* AuAg2Sn [P-6m2]: PBEsol density ρ 10.46 g/cc, mean nearest-neighbour distance 2.775 Å, a-axis lattice constant 4.183 Å, unit cell dimension c 5.568 Å, ⟨d⟩ from the Ag site to its 8 NNs 2.786 Å
* hcp Au: PBE density ρ 18.16 g/cc, mean nearest-neighbour distance 2.922 Å, a-axis lattice constant 2.922 Å, unit cell dimension c 4.873 Å, min. NN distance for Au 2.922 Å [experimental value: a = 2.9, c = 4.88 Å (diffraction); Au (ccp, Fm-3m): density = 19.32 g/cm³ (293 K)]
* SnZnPF [P4/mmm]: PBE density ρ 4.963 g/cc, mean nearest-neighbour distance 2.381 Å, a-axis lattice constant 4.056 Å, unit cell dimension c 4.761 Å, ⟨d⟩ from the Zn site to its 2 NNs 2.381 Å
* bilayer Ruddlesden-Popper Sr3Mo2O7: PBEsol density ρ 5.924 g/cc, mean nearest-neighbour distance 2.121 Å, a-axis lattice constant 3.950 Å, unit cell dimension c 20.37 Å, ⟨d⟩ from the Mo site to its 6 NNs 1.982 Å [experimental value: a = 3.967, c = 20.588 Å (powder, X-ray diffraction)]
* Co3IrSiGe [Pm]: PBE density ρ 10.80 g/cc, mean nearest-neighbour distance 2.363 Å, a-axis lattice constant 5.125 Å, cell parameter along the b axis 3.824 Å, unit cell dimension c 7.369 Å, interaxial angle β in the conventional cell 90.09 degrees
* S [P3121]: r2SCAN density ρ 1.941 g/cc, mean nearest-neighbour distance 2.061 Å, unit cell dimension c 4.380 Å, ⟨d⟩ from the S site to its 2 NNs 2.061 Å [experimental value: S (Fddd): density = 2 g/cm³ (293 K, crystalline)]
* VSnTe4 [P3m1], (10-10)-layered antiferromagnetic order: PBE+D3(BJ) density ρ 6.818 g/cc, mean nearest-neighbour distance 2.830 Å
* Li2CuNbO4 [P-6m2]: PBEsol density ρ 4.294 g/cc, mean nearest-neighbour distance 1.957 Å, a-axis lattice constant 3.384 Å, unit cell dimension c 9.137 Å, ⟨d⟩ from the Li site to its 3 NNs 2.048 Å
* TaLiS2 [P63/mmc]: PBE density ρ 5.556 g/cc, mean nearest-neighbour distance 2.316 Å, a-axis lattice constant 3.379 Å, unit cell dimension c 15.24 Å, ⟨d⟩ from the Li site to its 2 NNs 2.257 Å
* GeTi3O8 [C2]: PBE density ρ 1.994 g/cc, mean nearest-neighbour distance 1.789 Å, a-axis lattice constant 8.306 Å, cell parameter along the b axis 8.309 Å, unit cell dimension c 8.307 Å, interaxial angle β in the conventional cell 90.00 degrees
* CuAuBrI [Pmm2]: PBEsol density ρ 7.179 g/cc, mean nearest-neighbour distance 2.544 Å, a-axis lattice constant 4.204 Å, cell parameter along the b axis 4.255 Å, unit cell dimension c 6.042 Å, ⟨d⟩ from the Br site to its 4 NNs 2.583 Å
* Hf5Nb3 [Pm]: LDA density ρ 12.49 g/cc, mean nearest-neighbour distance 2.782 Å, a-axis lattice constant 5.416 Å, cell parameter along the b axis 2.924 Å, unit cell dimension c 9.834 Å, interaxial angle β in the conventional cell 91.67 degrees
* anti-NiAs-type NbN, initialized in the NiAs-type phase: PBE density ρ 8.136 g/cc, mean nearest-neighbour distance 2.239 Å, a-axis lattice constant 2.932 Å, unit cell dimension c 5.862 Å, min. NN distance for Nb 2.239 Å [experimental value: a = 2.968, c = 5.549 Å (δ', anti-NiAs type, 298 K); NbN (cubic, Fm-3m): density = 8.47 g/cm³ (298 K)]
* MgNb2O6 [P42/mnm]: PBE density ρ 4.845 g/cc, mean nearest-neighbour distance 2.000 Å, a-axis lattice constant 4.771 Å, unit cell dimension c 9.217 Å [experimental value: MgNb2O6 (magnocolumbite, Pbcn): density = 4.99 g/cm³]
* PI3 [R-3]: r2SCAN+D3(BJ) density ρ 4.316 g/cc, mean nearest-neighbour distance 2.490 Å, a-axis lattice constant 7.113 Å, unit cell dimension c 21.68 Å, ⟨d⟩ from the P site to its 6 NNs 3.027 Å [experimental value: PI3 (hexagonal, P63): density = 4.18 g/cm³ (X-ray density)]
* hcp Rh: PBE density ρ 12.13 g/cc, mean nearest-neighbour distance 2.698 Å, a-axis lattice constant 2.725 Å, unit cell dimension c 4.383 Å, ⟨d⟩ from the Rh site to its 12 NNs 2.711 Å [experimental value: Rh (Fm-3m): density = 12.41 g/cm³ (at STP)]
* Cu2Co5Ni [P4/mmm]: PBEsol density ρ 9.383 g/cc, mean nearest-neighbour distance 2.438 Å, a-axis lattice constant 2.442 Å, unit cell dimension c 14.26 Å, ⟨d⟩ from the Cu site to its 12 NNs 2.494 Å
* RhNiCuAl3 [Amm2]: r2SCAN density ρ 6.692 g/cc, mean nearest-neighbour distance 2.512 Å, a-axis lattice constant 2.922 Å, cell parameter along the b axis 4.150 Å, unit cell dimension c 12.53 Å, ⟨d⟩ from the Rh site to its 8 NNs 2.561 Å
* CrN [P-6m2]: PBE density ρ 6.796 g/cc, mean nearest-neighbour distance 2.019 Å, a-axis lattice constant 2.678 Å, unit cell dimension c 2.596 Å, ⟨d⟩ from the Cr site to its 6 NNs 2.019 Å [experimental value: CrN (NaCl type, Fm-3m): density = 6.1 g/cm³ (X-ray density, X-ray powder diffraction)]
* BaPbHf2O6 [P4/mmm]: PBE density ρ 9.085 g/cc, mean nearest-neighbour distance 2.256 Å, a-axis lattice constant 4.178 Å, unit cell dimension c 8.350 Å, ⟨d⟩ from the Hf site to its 6 NNs 2.089 Å
* BaSc2ZrO6 [P21/c]: PBEsol density ρ 4.544 g/cc, mean nearest-neighbour distance 2.042 Å, a-axis lattice constant 10.69 Å, cell parameter along the b axis 5.213 Å, unit cell dimension c 5.466 Å, interaxial angle β in the conventional cell 95.86 degrees
* rutile WO2: PBE density ρ 10.57 g/cc, mean nearest-neighbour distance 1.984 Å, a-axis lattice constant 5.004 Å, unit cell dimension c 2.708 Å, ⟨d⟩ from the W site to its 6 NNs 2.036 Å [experimental value: WO2 (monoclinic, P21/c): density = 10.8 g/cm³ (298 K)]
* BaMnSn2 [I4/mmm]: PBEsol density ρ 6.086 g/cc, mean nearest-neighbour distance 2.979 Å, a-axis lattice constant 4.440 Å, ⟨d⟩ from the Sn site to its 4 NNs 2.888 Å
* H2SO4 [P212121]: r2SCAN+D3(BJ) density ρ 2.346 g/cc, mean nearest-neighbour distance 1.194 Å, a-axis lattice constant 4.366 Å, cell parameter along the b axis 7.798 Å, unit cell dimension c 8.157 Å, ⟨d⟩ from the S site to its 4 NNs 1.482 Å